DFT results

Calculations on the mercury bismuth iodide Hg3BiI3 (Pm) ([010] axis strained uniaxially by -1.5%) with r²SCAN yield an energy relative to the unstrained cell of 0.457 meV/atom and a uniaxial stress, positive in tension of -0.232 GPa.

With r²SCAN, we obtain for the hafnium zirconium aluminum arsenide Hf5ZrAlAs2 (Amm2) a lattice constant a of 3.848 Å, a lattice constant b of 12.62 Å, a lattice constant c of 7.272 Å, a density of 10.91 g/cm³ and a mean distance to the nearest neighbour of 2.771 Å.

Calculations on Cs2H2Te (C2/c) (+1% biaxial strain in the (010) plane) with GGA-PBEsol (remark: doubtful) yield a hole mass (harmonic mean over directions) of 1.831 m_e.

Calculations on the calcium palladium hydride Ca2PdH4 (I4/mmm) with PET-MAD-S 1.6 (machine-learned potential) (remark: without LO-TO splitting) yield a highest zone-center phonon of 1788 cm-1.

Calculations on intermetallic Ti5In4Ga (P4/mmm) ([110] axis strained uniaxially by +1.5%) with GGA-PBEsol yield a density of states within about 0.2 eV of the Fermi level of 0.827 states/eV per atom, an energy relative to the unstrained cell of 1.379 meV/atom and a uniaxial stress, positive in tension of 1.749 GPa.

With HSE, we obtain for Cs2AuAs (Cmcm) a density of 5.887 g/cm³, a mean distance to the nearest neighbour of 3.118 Å, a lattice constant a of 11.19 Å, a lattice constant b of 7.878 Å, a lattice constant c of 6.881 Å and a mean distance from the As site to its 2 nearest neighbours of 2.502 Å.

Calculations on intermetallic ZrIrNiSn (R3m) ([11-20] axis strained uniaxially by +1.2%) with HSE yield a density of states within about 0.2 eV of the Fermi level of 0.548 states/eV per atom and a mean Fermi velocity of 4.386 10⁵ m/s.

With WC, we obtain for Mg2PN3 (Cmc21) (+1.5% uniaxial strain along [001]) a calculated band gap of 3.74 eV. Measurements on unstrained Mg2PN3 (Cmc21) find a band gap of 5.0 eV (powder, diffuse reflectance).

With r²SCAN, we obtain for the chromium niobium titanium nitride Cr3NbTi2N6 (P3m1) a calculated band gap of 0.00 eV.

With PET-MAD-S 1.6+D3(BJ) (machine-learned potential), we obtain for C6F6 (P21/c) a volume of 12.0 Å³/atom. In the lab, C6F6 (I41/a) shows a volume of 12.62 Å³/atom (125 K, diffraction).

With LDA, we obtain for Sc2AsBi (P4/mmm) a formation energy of -1.02 eV/atom.

With MACE-MPA-0 (machine-learned potential), we obtain for GeSe (P63/mmc) (biaxial ε∥ = -2.4%, (10-10) plane) a volume of 22.7 Å³/atom. As measured, unstrained GeSe (Pnma) has a volume of 22.57 Å³/atom (diffraction).